ZrTiV2Co4Si4 (space group Pm), -1% biaxial strain in the (001) plane by r2SCAN meta-GGA → near-Fermi-level density of states (DOS, window half-width ≈ 0.4 eV) 0.700 states/eV per atom, E_strain 2.920 meV atom⁻¹, mean in-plane stress σ_∥ (positive = tensile) -3.724 GPa
orthorhombic calcium bromide, under uniaxial strain of +1% in the [010] direction by DFT (PBEsol) → ε_s 7.5
SbAlPAs (space group Pmm2) by PET-OMat-S (machine-learned potential) → formation energy per atom -0.05 eV per atom
Al3Sc4N7 (space group Immm), (001) biaxial strain, ε = -1.2% by DFT (PBEsol) (remark: doubtful) → CBM effective mass 0.29 m₀
RuTiW2O8 (space group Cm) by revTPSS → near-Fermi-level density of states (DOS, window half-width ≈ 0.4 eV) 0.280 states/eV per atom
NiAgPt2 (space group P4/mmm) by DFT (PBE) → ħω_p,c 5.250 eV, product of resistivity and electron mean free path, averaged over directions 8.114 10⁻¹⁶ Ω m², basal-plane resistivity scaling figure of merit (ρ_0λ) 7.527 10⁻¹⁶ Ω m², ρ × λ parallel to the c axis 9.611 10⁻¹⁶ Ω m²
zinc indate (ZnIn2O4) (space group Pnma), at p = 6 GPa by DFT (PBEsol) → unit-cell edge length a 10.41 Å, b lattice parameter 3.232 Å, lattice parameter c 10.18 Å, mass density 6.962 g/cm³, mean NN distance 1.986 Å, shortest O–neighbor distance in the first coordination shell 1.861 Å
potassium hexachlorostannate (K2SnCl6) (space group P21/c), (010) biaxial strain, ε = +1.6% by DFT (PBEsol) → calculated E_gap 2.88 eV
ordered Sn0.25Ge0.75O2 (space group Immm) by DFT-LDA → directional harmonic mean hole mass ⟨1/m_h*⟩⁻¹ 1.295 m₀
copper scandium oxide (CuScO2) (space group Fm-3m), at p = 8 GPa by HSEsol → calculated E_gap 3.91 eV [expt.: CuScO2 (phase not stated) at ambient pressure: optical gap 3.3 eV]
cobalt aluminide (CoAl) (space group R-3m), ferromagnetic by rSCAN → near-Fermi-level density of states (DOS, window half-width ≈ 0.4 eV) 0.689 states/eV per atom, spin polarization near E_F -54.28 %, maximum local spin moment 1.079 Bohr magnetons
K2HCl (space group P4/mbm) by HSE06@PBE → calculated E_gap 4.37 eV
NaCsTe (space group P4/nmm), using the CsNaSe cell parameters by DFT (PBE) → ε_s 7.1
ordered Hf0.75Zr0.25O2 (space group P1) by SevenNet-l3i5+D3(BJ) (machine-learned potential) → bulk modulus B 175 GPa
ordered Cd0.5Zn0.5O (space group P3m1) by DFT (PBEsol) (remark: without LO-TO splitting) → highest optical phonon frequency at Γ 535 cm^-1
Li6CO (space group P-6m2) by DFT (PBE) → formation energy per atom -0.36 eV per atom
cubic germanium monosulfide (space group Fm-3m) by r2SCAN meta-GGA → atomic volume 19.6 Å^3/atom [expt.: GeS (Pnma): volume 20.48 Å³/atom (diffraction)]
BiGe2SbS5, free-standing 2D crystal by PET-MAD-S 1.6 (machine-learned potential) → formation energy per atom -0.26 eV per atom
MgSnSTe (space group R3m) by HSE06@PBE → calculated smallest valence-to-conduction band gap at the same k-point 1.204 eV
titanium orthosilicate (TiSiO4) (space group Cmmm), under uniaxial strain of +1.6% in the [100] direction by DFT (PBE) → atomic volume 9.5 Å^3/atom
rhodium metal (Rh) by GFN1-xTB (tight binding) → atomic volume 14.2 Å^3/atom [expt.: volume 13.75 Å³/atom (diffraction)]
TlGaSeTe (space group P-3m1) by PBE+D3(BJ) → formation energy per atom -0.21 eV per atom
Pd6PtFe7 (space group P4/mmm) by SevenNet-l3i5 (machine-learned potential) → bulk modulus B 157 GPa
Al2Ga3InN6 (space group P3m1) by DFT (PBE) → CBM effective mass 0.20 m₀
Co2RuSi6 (space group P-3m1) by DFT (PBE) → near-Fermi-level density of states (DOS, window half-width ≈ 0.2 eV) 0.369 states/eV per atom
AuCaAs (space group P63/mmc) by PET-OMat-S (machine-learned potential) → lowest ω_opt(Γ) (< 0 if imaginary) -27.08 cm^-1
VMo2TiTe8 (space group Pm), (001) biaxial strain, ε = -3.6% by PBE+D3(BJ) → near-Fermi-level density of states (DOS, window half-width ≈ 0.4 eV) 0.527 states/eV per atom, E_strain 27.19 meV atom⁻¹, mean in-plane stress σ_∥ (positive = tensile) -4.311 GPa
VNiCdO4 (space group Cmcm) by PBE+U → atomic volume 13.2 Å^3/atom
Au2Pb (space group Fd-3m), +2.4% biaxial strain in the (110) plane by SCAN → calculated E_gap 0.00 eV [expt.: unstrained Au2Pb (Fd-3m): band gap 0 eV (a metal, no gap)]
WMoAl10 (space group P312), +2.25% shear strain between [11-20] and [1-100] by DFT (PBEsol) → near-Fermi-level density of states (DOS, window half-width ≈ 0.4 eV) 0.192 states/eV per atom, shearing stress 2.040 GPa
CuAu-ordered InGaSb2 (space group P-4m2) by DFT (PBEsol) → bulk modulus B 47 GPa
HfSi5N8 (space group R-3m) by GFN1-xTB (tight binding) → bulk modulus B 223 GPa